Simulation summary

In₃La (space group Pm3̄m) by PBEsol -> electronic density of states near the Fermi level (within about 0.2 eV) 0.495 states/eV per atom, polarization-averaged intraband plasma energy 5.825 eV, bulk resistivity × MFP, directional mean 11.81 10⁻¹⁶ Ω m²
D022 TiAl3 (space group I4/mmm), +1.5% biaxial strain in the (001) plane, other dimensions held by LDA -> electronic density of states near the Fermi level (within about 0.2 eV) 0.461 states/eV per atom, mean Fermi speed 4.372 10⁵ m/s, strain energy 6.294 meV per atom, mean in-plane stress σ_∥ (positive = tensile) 4.252 GPa
rock-salt ZrN (space group Fm-3m), -1% biaxial strain in the (001) plane by PBE -> electronic density of states near the Fermi level (within about 0.2 eV) 0.333 states/eV per atom, mean Fermi speed 10.11 10⁵ m/s, polarization-averaged intraband plasma energy 8.810 eV, ħω_p,ab 8.853 eV, c-axis Drude plasma frequency 8.721 eV, bulk resistivity × MFP, directional mean 6.636 10⁻¹⁶ Ω m²; vs experimental value: ZrN (Fm-3m): plasma energy 8.08 eV (film, Drude-Lorentz fit to a published dielectric function), plasma energy 8.07 eV (film, 295 K, Drude-Lorentz fit to published optical spectra)
D022 tantalum trialuminide by PBEsol -> electronic density of states near the Fermi level (within about 0.2 eV) 0.149 states/eV per atom, polarization-averaged intraband plasma energy 1.972 eV, ħω_p,ab 1.929 eV, bulk resistivity × MFP, directional mean 49.87 10⁻¹⁶ Ω m², bulk resistivity × MFP, basal plane 55.87 10⁻¹⁶ Ω m², c-axis resistivity scaling figure of merit (ρ_0λ) 41.05 10⁻¹⁶ Ω m²
Cu3Au-type Cu₃Pt by r²SCAN (remark: doubtful) -> electronic density of states near the Fermi level (within about 0.2 eV) 0.422 states/eV per atom, mean Fermi speed 5.612 10⁵ m/s
Mo2AlN (space group P63/mmc), on the lattice of Ti2AlN by PBEsol -> electronic density of states near the Fermi level (within about 0.2 eV) 0.834 states/eV per atom
Al₅RhW₂ (space group P4/mmm) by LDA -> electronic density of states near the Fermi level (within about 0.2 eV) 0.642 states/eV per atom
IrRu (space group P4/mmm) by PBE -> electronic density of states near the Fermi level (within about 0.2 eV) 0.936 states/eV per atom, mean Fermi speed 6.668 10⁵ m/s, polarization-averaged intraband plasma energy 9.727 eV, ħω_p,ab 9.781 eV, c-axis Drude plasma frequency 9.620 eV, bulk resistivity × MFP, directional mean 3.995 10⁻¹⁶ Ω m²
MoTa₂N₃ (space group P6̄m2) by r²SCAN -> electronic density of states near the Fermi level (within about 0.2 eV) 0.375 states/eV per atom, arithmetic mean of the Voigt and Reuss shear moduli 205.6 GPa, E_VRH 517.7 GPa, elastic stiffness c11 637.8 GPa, elastic stiffness c12 183.1 GPa, elastic stiffness c13 211.7 GPa
LaRhGe3 (space group I4mm) by r²SCAN -> electronic density of states near the Fermi level (within about 0.2 eV) 0.312 states/eV per atom, polarization-averaged intraband plasma energy 4.011 eV, ħω_p,ab 3.948 eV, c-axis Drude plasma frequency 4.135 eV, bulk resistivity × MFP, directional mean 19.85 10⁻¹⁶ Ω m², bulk resistivity × MFP, basal plane 20.86 10⁻¹⁶ Ω m²
TlLiO₂ (space group I4₁/amd), on the lattice of LiScO2 by WC -> electronic density of states near the Fermi level (within about 0.2 eV) 0.056 states/eV per atom
cubic Laves phase Al₂Lu by LDA -> electronic density of states near the Fermi level (within about 0.2 eV) 0.597 states/eV per atom